compound; space group; case; functional; V/N [Å³/atom]; experimental value
AuCu3-type YIn3; Pm-3m; -1.5% biaxial strain in the (001) plane; LDA; 23; unstrained YIn3 (Pm-3m): volume = 24.33 Å³/atom (diffraction)
Al2SbP; P-4m2; -; WC; 25; -
TiW2Ta; Pmmm; -; EAM (force field); 17; -
W2Nb; I4/mmm; -; PBEsol; 16; -
wurtzite ZnO; P63mc; +1.5% biaxial strain in the (0001) plane; r²SCAN; 12; unstrained ZnO (P63mc): volume = 11.90 Å³/atom (293 K, diffraction)
AgRh3; P4/mmm; -; r²SCAN; 15; -
Li3NaF4; Pm-3m; -; PBEsol; 9; -
antifluorite lithium telluride; Fm-3m; external pressure of 3 GPa; PET-OMat-S (machine-learned potential); 21; Li2Te (Fm-3m) at ambient pressure: volume = 22.93 Å³/atom (diffraction)
AlCu; R-3m; -; LDA; 13; AlCu (C2/m): volume = 14.03 Å³/atom (diffraction)
collapsed tetragonal CaFe2As2; I4/mmm; -; LDA; 15; -
CsCl-type nickel monoaluminide; -; -; r²SCAN; 12; volume = 11.96 Å³/atom (diffraction)
half-Heusler PtHfGe; -; +1% equibiaxial strain in (110); MACE-MPA-0 (machine-learned potential); 20; -